Computed values

With AM05, we obtain for GdAlO3 perovskite an elastic stiffness constant C33 of 369 GPa, an elastic stiffness constant C44 of 134 GPa and an elastic stiffness constant C66 of 150 GPa. With r²SCAN+D4, we obtain for alpha-Zn3P2 in P42/nmc a longitudinal elastic wave velocity of 5.23 km s⁻¹, a shear wave velocity of 2.91 km s⁻¹ and a ΘD of 366 K. In the lab, Zn3P2 (P42/nmc) shows a longitudinal speed of sound of 5181 m/s (polycrystal, ultrasonic), a transverse speed of sound of 2501 m/s (polycrystal, ultrasonic) and a Debye temperature of 369 K (tetragonal, 160 K). Calculations on ReB4 in P63/mmc with B3LYP yield a bulk modulus K of 311 GPa. Calculations on CeVO4 in I4_1/amd with r²SCANh yield a Ce spin moment of 0.94 μ_B. With r²SCAN+rVV10, we obtain for orthorhombic GeSe an atomisation energy per atom of 3.59 eV per atom. When GeSe (Pnma) is measured, the cohesive energy is 3.33 eV per atom (heats of formation). With r²SCAN+D4, we obtain for mixed-valence perovskite CsAuBr3 a ΔEf of -1.02 eV per atom. With LDA, we obtain for forsterite (Mg2SiO4) an a-axis length of 10.059 Å, a unit-cell edge length b of 5.907 Å and a lattice parameter c of 4.714 Å. When Mg2SiO4 (Pnma) is measured, a = 10.201, b = 5.984, c = 4.755 Å (diffraction, on the paper's own axes). With PBEsol, we obtain for γ-Ge3N4 a ΔEf of -0.10 eV per atom. As measured, Ge3N4 (phase not stated) has a formation enthalpy of -68.2 kJ/mol, or -0.101 eV/atom (298 K). With PBE, we obtain for Mg10Si3O14(OH)4 in Pnn2 a computed Eg of 4.95 eV. With LDA, we obtain for MnPS3 in C2/m a volume of 16.6 Å3/atom. With optB88-vdW, we obtain for K3Mo10O30 in C2/m a ΔEf of -2.24 eV per atom. With MS2, we obtain for bertrandite (Be4Si2O7(OH)2) a ΔEf of -2.52 eV per atom. With G0W0 and the Wannier-Mott model, for the lowest exciton, which may be dark or indirect, we obtain for CdTe (on the r2SCAN+rVV10 structure) (remark: with the binding by the Wannier–Mott model) a computed optical gap E_opt of 1.78 eV. Experiment gives CdTe (F-43m) a band gap of 1.5 eV (zinc blende). With MS2, we obtain for Ti2GeC MAX phase in P63/mmc a bulk modulus K of 170 GPa. Experimentally, Ti2GeC (P63/mmc) has a bulk modulus of 211 GPa (MAX phase). Calculations on VCl3 in R-3 with r²SCAN+D4 yield a volume of 23.5 Å3/atom. Measurements on it find a volume of 22.62 Å³/atom (diffraction). With CAM-B3LYP, we obtain for crednerite (CuMnO2) (on the r2SCAN+U structure) a computed Eg of 5.06 eV. Calculations on 1T-VSe2 with HSE06+D3 (remark: in the listed cell's axes, as a mean over any domains of the calculated C2/m structure) yield an elastic stiffness constant C11 of 137 GPa, an elastic stiffness constant C12 of 40.5 GPa, an elastic stiffness constant C13 of 27.9 GPa, an elastic stiffness constant C33 of 53.2 GPa, an elastic stiffness constant C44 of 32.9 GPa and an elastic stiffness constant C66 of 48.4 GPa. With HSE06, we obtain for spinel CoCr2O4 in Fd-3m a ΔEf of -2.20 eV per atom. Measurements on it find a formation enthalpy of -1432.2 kJ/mol (spinel, 298 K). With r²SCAN, we obtain for LaCuOSe in P4/nmm an a-axis length of 4.056 Å and a lattice parameter c of 8.811 Å. Experiment gives it a = 4.067, c = 8.801 Å. Calculations on ferberite (FeWO4) with r²SCAN+U yield a Fe spin moment of 3.45 μ_B. Experimentally, FeWO4 (P2/c) has an ordered moment of 4.75 μB (for Fe, at 30 K, by neutron diffraction, on a powder). With rVV10, we obtain for GdMnO3 in Pnma an a-axis length of 6.002 Å, a unit-cell edge length b of 7.431 Å and a lattice parameter c of 5.344 Å. When GdMnO3 (Pnma) is measured, a = 5.866, b = 7.431, c = 5.318 Å (diffraction, on the paper's own axes). Calculations on matlockite-type SrClF with PBE0 yield a rigidity modulus μ of the isotropic aggregate of 25.2 GPa, a Young's modulus of a randomly oriented polycrystal of 64.8 GPa, a Poisson coefficient ν in the isotropic approximation of 0.286, an elastic stiffness constant C11 of 88.7 GPa, an elastic stiffness constant C12 of 26.2 GPa and an elastic stiffness constant C13 of 39.0 GPa. In the lab, it shows a C11 of 93.8 GPa (ultrasonic and Brillouin scattering) and a C12 of 29.6 GPa (ultrasonic and Brillouin scattering). With B3LYP, we obtain for corundum-type Mg4Ta2O9 an ω_max(Γ) with LO-TO splitting of 816 cm^-1. With RPA, we obtain for inverse Heusler Fe2CoSi in F-43m (on the r2SCAN structure) an atomisation energy per atom of 4.57 eV per atom.